Calculated properties

ordered Cd$_{0.5}$Zn$_{0.5}$Te$_{0.5}$S$_{0.5}$ [R3m, no. 160] by HSE06+D3 => atomic volume 25.9 Å³ per atom
SiTeS [C2/m, no. 12] by HSE06 => atomic volume 38.3 Å³ per atom
ordered CuInSe$_{1.5}$S$_{0.5}$ [C2, no. 5] by HSE06 => atomic volume 24.0 Å³ per atom
CaZrO$_{3}$ [R3c, no. 161] by r2SCAN => atomic volume 13.2 Å³ per atom [experiment: CaZrO3 (Pm-3m): volume 12.99 Å³/atom (diffraction)]